Calculated properties

crystal  space group  measured  functional  volume at 300 K with vibrations by r2SCAN [Å³ per atom]
TiTa2B2  No. 127  -  r²SCAN, at 300 K with vibrations  12.25
Ba3(AsO4)2  No. 166  volume = 15.63 Å³/atom (diffraction)  r²SCAN, at 300 K with vibrations  16.08
monoclinic ZrO2  P21/c  volume = 11.72 Å³/atom (diffraction)  r²SCAN, at 300 K with vibrations  11.91
orthorhombic BeSiN2  -  volume = 8.36 Å³/atom (diffraction)  r²SCAN, at 300 K with vibrations  8.43
6H hexagonal perovskite Ba3Cr2MoO9  -  -  r²SCAN, at 300 K with vibrations  13.22
La6MoO12  No. 148  -  r²SCAN, at 300 K with vibrations  16.18
HfNi5  No. 216  -  r²SCAN, at 300 K with vibrations  12.21
ScAlCO  P63mc  ScAlCO (R-3m): volume = 11.55 Å³/atom (293 K, diffraction)  r²SCAN, at 300 K with vibrations  11.72
Eu3SnO  Pm-3m  -  r²SCAN, at 300 K with vibrations  25.43
Ag2Au3  No. 83  -  r²SCAN, at 300 K with vibrations  17.68
Mn3Co3Ga2  R3m  -  r²SCAN, at 300 K with vibrations  12.30
L12 Ni3Ge  No. 221  -  r²SCAN, at 300 K with vibrations  11.16